DFT-PBEsol gives the Ru_Ir defect in GaNiIr₂ (space group Fm-3m) (1 out of 16) a density of states within about 0.4 eV of the Fermi level of 1.022 states/eV per atom, a spin polarisation near the Fermi level of -13.78 %, a net spin moment of the cell of 10.84 μB and a largest spin moment on one atom of 0.706 μB.

DFT-r2SCAN gives the Au_Zn defect in ZnPdY (space group P31m) (1 out of 9) a substitution energy of -0.51 eV.

DFT-HSE06 gives PbAt₂ (space group R-3m) a calculated band gap of 2.11 eV.

DFT-PBEsol gives a neutral Zr vacancy in ZrMnPt2 (space group P4/mmm) (32-atom cell, from the pure elements) a formation energy of 3.40 eV.

DFT-PBEsol predicts that the (11-20) face of AlInAsSb (space group P3m1) (slab thickness = 10.8 Å) has an electron affinity of 4.00 eV.

DFT-r2SCAN gives the neutral V_In defect in InAgZr₆ (space group Pm-3) (32 atoms per supercell) a mean outward shift of the defect site's first shell of neighbours of -0.004 Å and a largest shift of a host atom of 0.004 Å.

DFT-r2SCAN gives the (110) surface of Ni2AgCuIn8 (space group P422) (4.6 Å film) (remark: doubtful) a density of states within about 0.2 eV of the Fermi level of 0.587 states/eV per atom.

DFT-r2SCAN gives ZnTi₂N MAX phase a density of states within about 0.4 eV of the Fermi level of 0.495 states/eV per atom.

r2SCAN+rVV10 predicts that the (101) face of Lu₂Ba₃O₆ (space group I4/mmm) (slab thickness = 4.2 Å) has an electron affinity of 1.32 eV.

MACE-MPA-0 (machine-learned potential) predicts that Mn substituting for Si in Cu2HgSiS4 (space group Pmn21) (1 in 4) has a substitution energy of 0.71 eV.

r2SCAN+rVV10 predicts that the Cd_Mn defect in MnCa₂SbO₆ (space group P2₁/m) (1 out of 4) (remark: not the ground state; doubtful: it includes the strain energy of another functional's geometry) has a substitution energy of 2.81 eV.

PET-OMat-S (machine-learned potential) predicts that Pd₆Mg₂B (space group Fm-3m) has a shear modulus (Hill average) of 53.71 GPa, a Young's modulus (Hill average) of 142.5 GPa, an elastic constant C11 of 194.9 GPa, an elastic constant C12 of 108.3 GPa, an elastic constant C44 of 62.00 GPa and a highest zone-centre vibration of the computed cell of 564.9 cm⁻¹.

DFT-r2SCAN gives the Cd_Ti defect in CoTiGe (space group P31m) (1 out of 9) (remark: doubtful) a density of states within about 0.4 eV of the Fermi level of 0.626 states/eV per atom, a spin polarisation near the Fermi level of 1.95 %, a net spin moment of the cell of 1.591 μB and a largest spin moment on one atom of 1.022 μB.

DFT-HSE06 gives LuSeO₃F (space group P2₁/m) a lattice constant a of 4.329 Å, a lattice constant b of 6.915 Å, a lattice constant c of 6.500 Å, a density of 5.499 g/cm³, a mean distance to the nearest neighbour of 1.842 Å and a β of the conventional cell of 95.00 °.

DFT-HSE06 gives the P_N defect in PdMn₂N (space group C2/m) (1 out of 8) a net spin moment of the cell of 0.885 μB and a largest spin moment on one atom of 3.714 μB.

SG4 predicts that Nb substituting for Hf in HfIrAl5 (space group P4/mmm) (1 in 4) has a substitution energy of 0.67 eV.

HSE12s predicts that the neutral Hᵢ defect in Pd₄W (space group R-3m) (35 atoms per supercell) has a density of states within about 0.4 eV of the Fermi level of 0.761 states/eV per atom.

DFT-r2SCAN gives Sb substituting for Sn in GeSi2C2Sn (space group P63mc) (1 in 8) a density of states within about 0.4 eV of the Fermi level of 0.162 states/eV per atom.

DFT (LDA) predicts that the neutral V_S defect (site 4 of 4) in Ag₂SbAlS₄ (space group P1) (32 atoms per supercell) has a calculated widest gap near the Fermi level of 1.121 eV and a calculated gap between filled and empty levels of 1.121 eV.

DFT (LDA) gives CdSnAt4 (space group P21/m) a volume of 38.9 Å³ per atom.

DFT-PBEsol predicts that ordered Ba₁.₅Sr₀.₅Si₃ (space group Amm2) has a density of states within about 0.4 eV of the Fermi level of 0.479 states/eV per atom.

r2SCAN+SOC gives Cd₂SrGe₂ (space group I4/mmm) a volume of 23.9 Å³ per atom. Measurements on it find a volume of 24.18 Å³/atom (diffraction).

r2SCAN+D3(BJ) gives Nb substituting for Hf in half-Heusler HfIrSb (space group F-43m) (1 in 16) a substitution energy of 2.18 eV.

PET-OMat-S (machine-learned potential) gives the neutral V_Zr defect in a sheet of ordered Hf₀.₅Zr₀.₅S₂ (relative to the pure elements, supercell of 24 atoms) a formation energy of 7.00 eV.